{"formula": "trigonal PdNi2", "sg": "P-3m1", "xc": "EAM (force field)", "remark": "without LO-TO splitting", "highest-frequency Γ mode without LO–TO splitting [1/cm]": 259}
{"formula": "monoclinic Mo2Ni7", "sg": "C2/m", "xc": "r²SCAN", "mean bond length between the Mo site and its 16 nearest neighbours [Å]": 2.752}
{"formula": "tetragonal Ca4SnTe5", "sg": "I4/mmm", "case": "at 4.5 GPa", "xc": "r²SCAN", "direction-averaged hole mass m_h (harmonic mean) [m0]": 0.075}
{"formula": "hexagonal Hf2ZrV3N6", "sg": "P-62m", "xc": "MS-B86bl", "DOS within ~0.4 eV of E_F [states/eV per atom]": 0.499}
{"formula": "hexagonal Pt2PbGa2", "sg": "P63/mmc", "xc": "PET-MAD-S 1.6 (machine-learned potential)", "Hill shear modulus [GPa]": 34.96, "Young's modulus (Voigt–Reuss–Hill average) [GPa]": 94.44, "elastic stiffness coefficient c11 [GPa]": 136.0, "elastic stiffness coefficient c12 [GPa]": 92.24, "elastic stiffness coefficient c13 [GPa]": 81.79, "elastic stiffness coefficient c33 [GPa]": 168.0}
{"formula": "hexagonal CsScS2", "sg": "P63/mmc", "case": "at 1.5 GPa", "xc": "r²SCAN", "average volume per atom [A^3/atom]": 25.2}
{"formula": "Ag6Cu2Zn", "sg": "Fmmm", "xc": "PET-OMat-S (machine-learned potential)", "average volume per atom [A^3/atom]": 16.1}
{"formula": "monoclinic NiNb2Se6", "sg": "C2/m", "xc": "rVV10", "formation energy [eV/atom]": -0.63}
{"formula": "tetragonal Pb3SnSe2Te2", "sg": "P4/mmm", "xc": "r²SCAN", "formation energy [eV/atom]": -0.50}
{"formula": "tetragonal AlO", "sg": "P41212", "xc": "GGA-PBEsol", "bulk elastic modulus [GPa]": 99}
{"formula": "La4SiSbSe2", "sg": "Imma", "xc": "SevenNet-0 (machine-learned potential)", "Hill shear modulus [GPa]": 21.12, "Young's modulus (Voigt–Reuss–Hill average) [GPa]": 56.80, "Poisson's ratio (Voigt–Reuss–Hill average)": 0.344, "isotropic aggregate V_P [km/s]": 3.898, "speed of sound (shear waves, polycrystal) [km/s]": 1.899, "Debye temperature Θ_D from the average sound velocity [K]": 203.1}
{"formula": "monoclinic Sc4AsS4", "sg": "C2/m", "xc": "GGA-PBEsol", "lowest optical-branch frequency at the BZ center (negative for an imaginary mode) [1/cm]": 125.8}
{"formula": "monoclinic K2PbCl4", "sg": "C2/m", "case": "+0.8% biaxial strain in the (001) plane", "xc": "PET-OMAD-S (machine-learned potential)", "strain energy [meV per atom]": 0.306, "mean in-plane stress (negative in compression) [GPa]": 0.200}
{"formula": "rhombohedral ordered CuAl0.5In0.5O2", "sg": "R-3m", "case": "on the lattice of Cu2InGaO4", "xc": "GGA-PBEsol", "bulk elastic modulus [GPa]": 128}
{"formula": "orthorhombic Au2CdGeS4", "sg": "Pmn21", "case": "+1.6% biaxial strain in the (100) plane", "xc": "PET-OMat-S (machine-learned potential)", "average volume per atom [A^3/atom]": 25.8}
{"formula": "trigonal RbCuGeF6", "sg": "P312", "xc": "HSE", "average volume per atom [A^3/atom]": 17.5}
{"formula": "hcp Mo", "xc": "r²SCAN", "average volume per atom [A^3/atom]": 16.0, "lab value": "Mo (Im-3m): volume 15.57 Å³/atom (diffraction)"}
{"formula": "rhombohedral Ti2FeN", "sg": "R-3m", "xc": "r²SCAN", "average volume per atom [A^3/atom]": 12.1}
{"formula": "C6Br4O6Ru2", "sg": "C2/m", "xc": "rVV10", "average volume per atom [A^3/atom]": 19.3}
{"formula": "CSe2", "sg": "Cmce", "xc": "r2SCANh", "remark": "doubtful: it includes the strain energy of another functional's geometry", "relative total energy (Pbcn phase taken as zero) [meV per atom]": -7.27}
{"formula": "orthorhombic CaRuCuSi2", "sg": "F222", "case": "F222 order", "xc": "HSE", "remark": "doubtful: it includes the strain energy of another functional's geometry", "energy per atom referenced to the I-4m2 atomic arrangement [meV per atom]": -47.15}
{"formula": "PbO2", "sg": "I41/amd", "case": "+2% biaxial strain in the (100) plane", "xc": "optB88-vdW", "DOS within ~0.2 eV of E_F [states/eV per atom]": 0.598}
{"formula": "tetragonal TiSiO4", "sg": "I41/a", "case": "+1.5% uniaxial strain along [110]", "xc": "HSE", "calculated minimum vertical band gap [eV]": 4.138}
{"formula": "monoclinic SnTeSe4", "sg": "C2/m", "xc": "PET-MAD-S 1.6+D3(BJ) (machine-learned potential)", "remark": "without LO-TO splitting", "highest-frequency Γ mode without LO–TO splitting [1/cm]": 247}